Compound, Symmetry, System, observed, Functional, Remark, Result
Mo4NiGaS8, "F-43m, #216", -, -, MACE-MPA-0 (machine-learned potential), -, bulk modulus B0 131 GPa
Mn2Pd3Al, P4mm, no spin, -, WC, -, calculated band gap Eg 0.0 eV
RuPd3, Pm-3m, -, -, WC, -, formation enthalpy 0.2 eV/atom
AgCo4NiGa2, "R-3m, #166", -, -, SevenNet-l3i5 (machine-learned potential), without LO-TO splitting, highest optical phonon frequency at Γ 246 cm^-1
SrCuSe2, "Cmcm, #63", -, -, MACE-MPA-0 (machine-learned potential), without LO-TO splitting, highest optical phonon frequency at Γ 262 cm^-1
Zr2I4BrCl, "Pm, #6", 1.5 GPa, -, HSE06+D3(BJ), -, calculated minimum direct band gap 0.954 eV
Rb2LiHoF6, "Fm-3m, #225", -, -, SevenNet-l3i5 (machine-learned potential), without LO-TO splitting, highest optical phonon frequency at Γ 466 cm^-1
TiMo2TaTe8, "Pmm2, #25", -, -, BEEF-vdW, -, "near-Fermi-level density of states (DOS, window half-width ≈ 0.4 eV) 0.664 states/eV per atom"
stannite-type Cu2ZnSiS4, -, +1.6% (110) biaxial strain, "unstrained Cu2ZnSiS4 (Pmn21): volume = 18.26 Å³/atom (296 K, diffraction)", DFT (PBEsol), -, mean atomic volume 18 Å³/atom
BaSrLaRuO6, "F-43m, #216", -, -, HSE06 hybrid DFT, not the ground state, lowest optical-branch frequency at the BZ center (negative for an imaginary mode) -154.4 cm^-1
CuMnO2, "P-1, #2", -, "ordered moment = 3.05 μB (triclinic, magnetically ordered, powder, for Mn, earlier neutron diffraction)", AM05, -, largest atomic spin magnetic moment 3.047 μ_B
B-Ta2O5, C2/c, +2.25% uniaxial strain along [100], "unstrained Ta2O5 (Amm2): band gap = 4.0 eV (powder, diffuse reflectance)", CAM-B3LYP, -, calculated minimum direct band gap 7.855 eV
TaPtSSe3, "P3m1, #156", -, -, r²SCAN+D3(BJ), -, unit-cell edge length a 3.569 Å; unit cell dimension c 11.76 Å; crystal density 8.253 g/cc; avg. NN distance rNN 2.509 Å
RuNi3Co2, P3m1, -, -, r2SCAN meta-GGA, doubtful: two programs disagree under PBEsol, net magnetic moment μ 1.1 Bohr magnetons per atom
Sr4Sb2S, I4/mmm, -, -, vdW-DF2, -, calculated band gap Eg 0.8 eV
Ni4Se, "P-421c, #114", -, -, PBEsol+DMFT, -, largest screened d-shell local moment in the paramagnetic phase 0.122 μ_B; maximum equal-time d-shell moment 0.980 μ_B; quasiparticle mass enhancement 1/Z 1.641
Ba2Cu2BiAs, "P-6m2, #187", 1.5 GPa, -, MGGAC, -, "near-Fermi-level density of states (DOS, window half-width ≈ 0.4 eV) 0.173 states/eV per atom"
CS2, "Pbcn, #60", -, -, GLLB-SC, -, hole effective mass (harmonic mean over directions) 1.611 m0
YCuSTe, P21/c, -, -, PET-OMat-S (machine-learned potential), -, bulk modulus B0 60 GPa
Sr2PdAg, P4/mmm, -, -, r2SCAN meta-GGA, -, unit-cell edge length a 3.803 Å; unit cell dimension c 7.642 Å; crystal density 5.851 g/cc; avg. NN distance rNN 3.267 Å
TaSe2, "R-3m, #166", +0.8% strain applied along the [1-100] axis, -, DFT-LDA, -, "near-Fermi-level density of states (DOS, window half-width ≈ 0.2 eV) 0.577 states/eV per atom; average vF 4.694 10⁵ m/s"
SrCaLa4O8, "Amm2, #38", -, -, SevenNet-l3i5 (machine-learned potential), -, formation enthalpy -3.2 eV/atom
In3GaSbAs3, "R3m, #160", 4 GPa, -, PET-OMat-S (machine-learned potential), -, mean atomic volume 28 Å³/atom
MgSc2SiN4, "I-42m, #121", with the lattice vectors of MgGa2SiN4, -, r2SCAN meta-GGA, -, electron effective mass 0.70 m0